DFT results

rhombohedral ordered GeS0.5Se0.5 (R-3m) was studied in DFT (PBE), where its elastic constant C44 equals 62.50 GPa, its Poisson's ratio (Voigt–Reuss–Hill average) equals 0.192, its isotropic aggregate V_P equals 4.995 km/s, its S-wave velocity of the polycrystalline material equals 3.084 km/s and its Θ_D (elastic) equals 364.1 K.
Within vdW-DF-cx, fluorite-type CoSi2 (Fm-3m) is found to have an average volume per atom of 12.8 A^3/atom. Experiment gives it a volume of 12.87 Å³/atom (diffraction).
monoclinic ordered Mg0.25Zn0.75O (Cm) (+3% [001] uniaxial strain) was studied in DFT (PBE), where its average volume per atom equals 12.4 A^3/atom.
Within DFT (PBE), monoclinic Al4N3F3 (C2) ((001) plane strained biaxially by +1%) is found to have an average volume per atom of 10.1 A^3/atom.
Within DFT (PBEsol), rhombohedral HfCr4C5 (R-3m) is found to have an average volume per atom of 9.0 A^3/atom.
δ-WN (P-6m2) was studied in DFT (PBEsol), where its average DOS within approximately ±0.2 eV of the Fermi level equals 0.499 states/eV per atom and its ⟨v_F⟩ equals 7.244 10⁵ m/s.
Within r2SCANh, trigonal Hg2Mg2S3Se (P3m1) is found to have a calculated lowest direct bandgap of 1.059 eV.
alpha-MgH2 (at a pressure of 8 GPa) was studied in PW91, where its hole effective mass (harmonic mean over directions) equals 0.967 m_e.